DFT results

Within rVV10, TaSe2 (R-3m, no. 166) is found to have a V/N of 23.0 Å³/atom. In the lab, TaSe2 (P63/mmc) shows a volume of 21.58 Å³/atom (diffraction).

Within PBEsol, LuSbO4 (I41/a, no. 88) is found to have a V/N of 12.0 Å³/atom.

W5Ni (Cmmm, no. 65) was studied in EAM (force field), where its V/N equals 15.4 Å³/atom.

V3Al (Cmcm, no. 63) was studied in PBEsol, where its V/N equals 13.4 Å³/atom.

Within PET-OMAD-S (machine-learned potential), TiSiC2 (R3m) (R3m order with 50% unlike pairs) is found to have a V/N of 11.6 Å³/atom.

Within PBEsol, LaYO3 (R-3, no. 148) (50% unlike-species pairs, R-3 ordering) is found to have a V/N of 15.7 Å³/atom.

Within PBEsol, LaAlTeSe (Pm) is found to have a V/N of 26.2 Å³/atom.

K2AcBiS4 (P2/m, no. 10) was studied in PBEsol, where its V/N equals 28.4 Å³/atom.

Within vdW-DF3-opt2, rock-salt LaN (Fm-3m) (at 9 GPa) is found to have a V/N of 17.2 Å³/atom. Experiment gives LaN (Fm-3m) at ambient pressure a volume of 18.50 Å³/atom (diffraction).

CdHg2S3 (Cc, no. 9) was studied in PBEsol, where its V/N equals 25.3 Å³/atom.

Within PBEsol, CuSbF6 (R-3, no. 148) is found to have a V/N of 16.2 Å³/atom.

Within r2SCAN+D3(BJ), C4H16Cl4FeN2 (P21/c, no. 14) (under 1.5 GPa) is found to have a V/N of 10.0 Å³/atom. In the lab, C4H16Cl4FeN2 (P21/c) at ambient pressure shows a volume of 11.92 Å³/atom (173 K, diffraction).

Within r2SCAN+rVV10, Sn2SeTe (Cm, no. 8) (-0.5% [100] uniaxial strain) is found to have a V/N of 29.9 Å³/atom.

Within HSE06, Ba2NiF6 (P-3m1, no. 164) is found to have a V/N of 14.5 Å³/atom.

Within r2SCAN+D3(BJ), Zr3S2Se2Te2 (P3m1, no. 156) (17% unlike-species pairs, P3m1 ordering) is found to have a V/N of 26.3 Å³/atom.

Within WC, InAlPAs (P3m1) is found to have a V/N of 24.1 Å³/atom.

CoPt2Zn (P4mm, no. 99) was studied in r2SCAN, where its V/N equals 13.9 Å³/atom.

CaAgGa3 (I-4m2, no. 119) was studied in OFR2, where its V/N equals 19.3 Å³/atom.

HfRh6Sn (P4/mmm, no. 123) was studied in r2SCAN, where its V/N equals 15.1 Å³/atom.

SrAg2SnS4 (I222, no. 23) (-2.4% [010] uniaxial strain) was studied in PBEsol, where its V/N equals 22.9 Å³/atom.

Within SCAN, Sn2GeSiN4 (I-42m, no. 121) is found to have a V/N of 13.4 Å³/atom.

Within vdW-DF-cx, Au4Ag2Cd3 (C2/m, no. 12) is found to have a V/N of 18.3 Å³/atom.

CrPt5 (Cmmm, no. 65) was studied in LDA, where its V/N equals 14.2 Å³/atom.

Within PBEsol, Fe3PdNi12 (P4/mmm, no. 123) is found to have a V/N of 10.8 Å³/atom.

PtLi7 (Fm-3m, no. 225) (+1% isotropic strain within the (001) plane) was studied in MACE-MPA-0 (machine-learned potential), where its V/N equals 15.9 Å³/atom.

PbCdSe2 (P3m1) (at 8 GPa) was studied in PBEsol, where its V/N equals 27.7 Å³/atom.

Within PBEsol, Ti2Pt8Zn3InGa2 (I4/mmm) is found to have a V/N of 14.8 Å³/atom.

C18H12CuS12 (P-1) (+0.75% biaxial strain in the (010) plane) was studied in r2SCAN+rVV10, where its V/N equals 12.5 Å³/atom. Measurements on unstrained C18H12CuS12 (P-1) find a volume of 12.90 Å³/atom (293 K, diffraction).

Within EAM (force field), Zr4PtCu (I422, no. 97) is found to have a V/N of 19.6 Å³/atom.

Within r2SCAN, Rh3AgCu2Al2 (Pmmm, no. 47) (+1.6% [010] uniaxial strain) is found to have a V/N of 13.5 Å³/atom.

Within PET-OMAD-S (machine-learned potential), RuWO4 (Cmmm, no. 65) is found to have a V/N of 10.8 Å³/atom.

niccolite (NiAs) was studied in PBEsol, where its V/N equals 13.9 Å³/atom. Measurements on it find a volume of 14.07 Å³/atom (diffraction).